First-principles data

HSE06@PBE predicts that WMoTe4 in P-6m2 has a calculated E_g (direct) of 1.443 eV.
DFT (LDA) predicts that CuTe in P63/mmc has a bulk modulus of 93 GPa.
DFT (LDA) predicts that Au2In in P63/mmc (on the lattice of Cu2In) has a DOS within ~0.2 eV of E_F of 0.158 states/eV per atom.
DFT-PBEsol gives RhAl3 in Pm-3m (uniaxial strain ∥ [111]: -2%) a lattice constant a of 3.843 angstrom, a density ρ of 5.381 g cm⁻³, an average distance from each atom to its closest neighbor of 2.693 angstrom, a shortest Rh–X distance (X in the first shell) of 2.693 angstrom, a distance from rhodium to the furthest atom in its first coordination sphere of 2.741 angstrom and a mean transverse normal strain of 0.653 %.
DFT-PBE gives ZrMn6Al6 in Immm a magnetization M of 0.00 μB/atom.
PET-MAD-S 1.6 (machine-learned potential) gives CdSn3S4 in R-3m (uniaxial strain ∥ [0001]: -3%) a cell volume per atom of 23.3 Å^3/atom.
BLYP gives ordered CuS0.5Se0.5 in P3m1 ((0001) biaxial strain, ε_∥ = -2.25%, ε_⊥ = 0) a calculated bandgap of 0.00 eV.
PBE+D3(BJ) gives ordered InSe0.5S0.5 in P-6m2 (uniaxial strain ∥ [11-20]: -1.5%) (remark: doubtful: the differences between the cells may be largely numerical noise or rounding) a direction-averaged hole mass m_h (harmonic mean) of 0.199 m_e.
PET-MAD-S 1.6 (machine-learned potential) gives PbMgF4 in Pmn21 (remark: without LO-TO splitting) a maximum zone-center phonon frequency (no LO-TO splitting) of 492 1/cm.
GW (G0W0@PBE) gives ordered Ga0.5Al0.5P0.5As0.5 in P3m1 a calculated bandgap of 1.72 eV.
DFT-PBE gives CdAl in R-3m a DOS within ~0.2 eV of E_F of 0.343 states/eV per atom and a Fermi-surface average of v_F of 14.35 10⁵ m/s.
r²SCAN+rVV10 gives SnSe (tin monoselenide) in P4_2/mmc a cell volume per atom of 29.3 Å^3/atom. In experiments on SnSe (Fm-3m), the volume is 27.27 Å³/atom (diffraction).
TPSS predicts that Zr3CN2 in P-3m1 has a calculated bandgap of 0.00 eV.
AM05 gives Cd5S4Se in Cm a direction-averaged hole mass m_h (harmonic mean) of 0.293 m_e.
MACE-MPA-0 (machine-learned potential) gives Ba2NbZrO6 in P4/mmm a lowest optical-branch frequency at the BZ center (negative for an imaginary mode) of 72.60 1/cm.
DFT (LDA) predicts that NaTl-type LiCd (remark: without LO-TO splitting) has a maximum zone-center phonon frequency (no LO-TO splitting) of 350 1/cm.
DFT-PBEsol predicts that rutile TiO2 in P42/mnm (+1% uniaxial strain along [001]) has a lattice constant a of 4.579 angstrom, a c-axis lattice parameter of 2.972 angstrom, a density ρ of 4.257 g cm⁻³, an average distance from each atom to its closest neighbor of 1.952 angstrom, a shortest O–X distance (X in the first shell) of 1.952 angstrom and a distance from oxygen to the furthest atom in its first coordination sphere of 1.972 angstrom. Experimentally, unstrained TiO2 (rutile, P42/mnm) has a = 4.58 Å and a density of 4.26 g/cm³ (white pigment).
DFT-PBEsol gives PbFe2ZrO6 in P4/mmm (6 GPa) a magnetization M of 0.36 μB/atom.
DFT-PBE predicts that Ba2TiRuO6 in P4/mmm (remark: doubtful) has a spin polarisation of the electronic states near the Fermi level of 18.58 % and a max. atomic spin moment m_s of 0.382 μ_B.
PET-MAD-S 1.6 (machine-learned potential) predicts that CGeSi4 in Imm2 has an enthalpy of formation of 0.25 eV atom⁻¹.
DFT-PBEsol predicts that PbAl2HfO6 in I-42m (5 GPa) has a calculated bandgap of 2.19 eV.
optB88-vdW gives BiCoO2S in Pmm2 (3 GPa) a max. atomic spin moment m_s of 1.625 μ_B.
DFT-PBE predicts that bridgmanite (magnesium metasilicate) has a ΔE (vs. Pbcn phase) of 207.5 meV atom⁻¹.
DFT (LDA) predicts that ScMg2 in I4_1/amd (remark: doubtful: it includes the strain energy of another functional's geometry) has an enthalpy of formation of 0.01 eV atom⁻¹.
PET-OMAD-S (machine-learned potential) predicts that Ag6AlSb in Pmm2 (uniaxial strain ∥ [010]: +1%) has a cell volume per atom of 17.5 Å^3/atom.
DFT (r2SCAN) predicts that HfSnO4 in P2_12_12 has an enthalpy of formation of -2.88 eV atom⁻¹.
WC gives Al3Sn in Pm-3n a cell volume per atom of 19.7 Å^3/atom.
hybrid DFT (HSE06) gives LiNbO3 in Amm2 a calculated bandgap of 3.81 eV. Experiment gives LiNbO3 (R3c) an optical gap of 3.78 eV (single crystal, indirect, non-reduced crystal, optical absorption).
DFT (LDA) gives ZrCrN2 in P4/mmm a DOS within ~0.2 eV of E_F of 0.392 states/eV per atom, a Fermi-surface average of v_F of 5.340 10⁵ m/s, a spin polarisation of the electronic states near the Fermi level of 10.26 % and a max. atomic spin moment m_s of 2.491 μ_B.
HSE06@PBE predicts that ordered Ba0.75Sr0.25MoO4 in P1 has a calculated E_g (direct) of 5.832 eV.
DFT-PBE predicts that CuPt-ordered InP0.5As0.5 has a cell volume per atom of 28.0 Å^3/atom.
optB88-vdW predicts that RuPd3 in P-6m2 (at 2 GPa) has a D(E_F) of 1.504 states/eV per atom.